Formula & Symmetry & Functional & Cell volume per atom [Å³/atom] & measured \\
\hline
silver tin antimonide Ag$_3$Sn$_2$Sb & P6$_3$/mmc & r²SCAN & 23.4 & - \\
sodium aluminum telluride NaAlTe$_2$ & I-4m2 & r2SCAN+rVV10 & 30.1 & - \\
magnesium sulfide MgS$_2$ & R-3m & r²SCAN & 20.5 & - \\
MgSeO$_3$ & Pnma & r2SCAN+rVV10 & 11.2 & - \\
Li$_2$PdPt intermetallic & R-3m & r²SCAN & 13.6 & - \\
Ba$_2$NI & R-3m & r2SCAN+rVV10 & 31.3 & - \\
HfTiO4 & C2/c & r²SCAN & 10.5 & - \\
hafnium antimonide HfSb & P6$_3$/mmc & r2SCAN+rVV10 & 24.5 & - \\
Li2CdF4 & Cmmm & r²SCAN & 12.1 & - \\
B1 ZnO & - & r²SCAN & 9.7 & ZnO (P63mc): volume = 11.90 Å³/atom (298 K, diffraction) \\
MoO$_2$Cl$_2$ & Fmm2 & r2SCAN+rVV10 & 20.9 & - \\
barium nitride BaN$_6$ & P6$_3$/m & r²SCAN & 24.8 & - \\
TiCuAl intermetallic & Imma & r²SCAN & 14.5 & - \\
Tl$_4$(IO$_3$)I$_3$ & Cm & r2SCAN+rVV10 & 29.8 & - \\
ThZrSn intermetallic & P4/nmm & r²SCAN & 27.7 & - \\
MgBeSi & P4/nmm & r²SCAN & 14.9 & - \\